{"formula": "monoclinic Ga7P4Sb3", "sg": "Cm, monoclinic", "case": "Cm atomic arrangement with 52% mixed pairs", "xc": "PET-OMAD-S+D3(BJ) (machine-learned potential)", "volume [Å³/atom]": 23}
{"formula": "antiperovskite Ti3AlN", "case": "+1.5% equibiaxial strain in (001), other strain components zero", "xc": "WC", "energy relative to the unstrained cell [meV/atom]": 6.512, "mean in-plane stress, positive in tension [GPa]": 5.124}
{"formula": "orthorhombic HfTa4C5", "sg": "Immm, orthorhombic", "case": "+0.5% uniaxial deformation along [001]", "xc": "DFT (r2SCAN)", "density of states within about 0.2 eV of the Fermi level [states/eV per atom]": 0.253, "energy relative to the unstrained cell [meV/atom]": 0.459, "uniaxial stress, positive in tension [GPa]": 2.562}
{"formula": "Sc2Ni17C3", "sg": "R-3m", "xc": "DFT (PBE)", "lattice constant a [Å]": 8.385, "lattice constant c [Å]": 12.31}
{"formula": "4H-ZnS", "sg": "P6_3mc, hexagonal", "case": "initialized in the P63mc phase", "xc": "Stillinger-Weber (force field)", "volume [Å³/atom]": 20, "expt.": "volume 19.81 Å³/atom (4-layer polytype, diffraction)"}
{"formula": "alpha-cristobalite GeO2", "xc": "MACE-MPA-0+D3(BJ) (machine-learned potential)", "energy of formation [eV/atom]": -1.8, "expt.": "GeO2 (phase not stated): formation enthalpy -580 kJ/mol, or -2.004 eV/atom (298 K)"}
{"formula": "cotunnite (PbCl2)", "sg": "Pnma, orthorhombic", "case": "(010) in-plane biaxial strain of +3.6%", "xc": "WC", "remark": "doubtful", "hole mass (harmonic mean over directions) [m_e]": 2.120}
{"formula": "tetragonal CuBiOTe", "sg": "P4/nmm, tetragonal", "case": "(001) in-plane biaxial strain of +1%", "xc": "MACE-MPA-0 (machine-learned potential)", "volume [Å³/atom]": 20}